{"compound": "K2TlCl3", "space_group": "Immm", "system": "+1.5% biaxial strain in the (100) plane", "method": "r2SCAN", "energy relative to the unstrained cell [meV/atom]": 1.458, "mean in-plane stress, positive in tension [GPa]": 0.480}
{"compound": "TiNbTa4C6", "space_group": "C2/m", "method": "LDA", "density of states within about 0.4 eV of the Fermi level [states/eV per atom]": 0.322}
{"compound": "TiTeSe2S2", "space_group": "P-1", "system": "on the lattice of HfTeSe2S2", "method": "rVV10", "lowest optical phonon at the zone centre (negative if imaginary) [cm⁻¹]": -118.9}
{"compound": "TaNbAsSb", "space_group": "Imm2", "method": "HSE06", "volume [Å³/atom]": 19}
{"compound": "BiScO3", "space_group": "R3c", "measured": "BiScO3 (C2): volume = 13.73 Å³/atom (diffraction)", "method": "TM", "volume [Å³/atom]": 14}
{"compound": "MnFe2Co3", "space_group": "P4/mmm", "method": "MS1", "net magnetic moment [μB/atom]": 2.3}
{"compound": "BaSr3O8", "space_group": "Imm2", "method": "PBEsol", "mean electronic relative permittivity": 2.926, "long-wavelength refractive index (mean over directions)": 1.710}
{"compound": "Hf2In2N", "space_group": "R-3m", "method": "r2SCAN", "density of states within about 0.2 eV of the Fermi level [states/eV per atom]": 0.359, "Drude plasma energy (mean over directions) [eV]": 4.577, "Drude plasma energy (in the basal plane) [eV]": 4.903, "Drude plasma energy (along c) [eV]": 3.842, "resistivity times mean free path, ρλ (mean over directions) [10⁻¹⁶ Ω m²]": 16.33, "resistivity times mean free path, ρλ (in the basal plane) [10⁻¹⁶ Ω m²]": 15.33}